At the r²SCAN+D4+SOC level, RbNaZnS2 (rubidium sodium zinc sulfide) (C2/c, No. 15) shows a ΔEf of -1.2 eV per atom. According to HSE06 hybrid DFT, C1 N2 Ru2 Ti1 (P-3m1, No. 164) has a second-order elastic constant C44 of 24.20 GPa, a VRH Poisson's ratio of 0.373, a vL (polycrystal) of 6.714 km/s, a transverse acoustic velocity vT in polycrystalline form of 3.022 km/s and a Debye temperature ΘD from the average sound velocity of 471.5 K. At the MN12-SX level, Al1 B2 N3 (P3m1, No. 156) shows a calculated smallest direct gap of 5.933 eV. At the r2SCAN meta-GGA level, Ca4 H1 I1 N2 (R-3m, No. 166) shows a lattice parameter a of 3.698 Å, a lattice parameter c of 39.16 Å, a mass density of 3.397 g/cc and a mean nearest-neighbour distance of 2.585 Å. At the r2SCAN meta-GGA level, C3 Ge1 Si4 (P-43m, No. 215) ((001)-plane biaxial strain: +0.5%) shows a mass density of 3.603 g/cc, a mean nearest-neighbour distance of 1.998 Å, a shortest bond length from C to its first coordination sphere of 1.969 Å, a largest C–ligand distance in the first coordination shell of 1.971 Å and a lattice strain Δd/d0 of the (001) planes of -0.344 %. According to r2SCAN meta-GGA, ScAlN2 (scandium aluminum nitride) (P-4m2, No. 115) ((001)-plane biaxial strain: +2%) has a lattice parameter a of 3.327 Å, a lattice parameter c of 4.539 Å, a mass density of 3.305 g/cc, a mean nearest-neighbour distance of 1.980 Å, a shortest bond length from Sc to its first coordination sphere of 2.090 Å and a largest Sc–ligand distance in the first coordination shell of 2.090 Å. According to r2SCAN meta-GGA, LaCuSi3 (I4mm) has a D(E) averaged from about 0.2 eV below to about 0.2 eV above EF of 0.380 states/eV per atom. According to HSE06 hybrid DFT, Mg4 S3 Se2 Sn1 (Imm2, No. 44) has an electron effective mass m* of 0.33 m_e. Measurements on InN (F-43m) find a highest zone-centre phonon of 457 cm⁻¹ (film, Raman scattering). According to r2SCAN meta-GGA, zinc-blende InN ((110)-plane biaxial strain: -3%) (remark: without LO-TO splitting) has a highest-frequency Γ mode without LO–TO splitting of 487 cm^-1. At the HSE06 hybrid DFT level, Mg2 S3 Te1 Zn2 (R3m, No. 160) ((0001)-plane biaxial strain: -0.75%) shows a lowest Γ-point phonon frequency excluding acoustic modes (imaginary reported as negative) of 34.15 cm^-1. In the lab, unstrained HgS (P3221) shows a band gap of 2.0 eV. According to HSE06+D3(BJ), cinnabar (HgS) ((11-20)-plane biaxial strain: +1.6%) has a calculated smallest direct gap of 2.258 eV, a strain energy per atom of 2.023 meV per atom and an average of the two in-plane principal stresses (tension taken as positive) of 0.870 GPa. At the DFT-LDA level, Br3 Cl1 H3 I2 Li3 (Cm, No. 8) shows a volume per atom of 22 Å3/atom.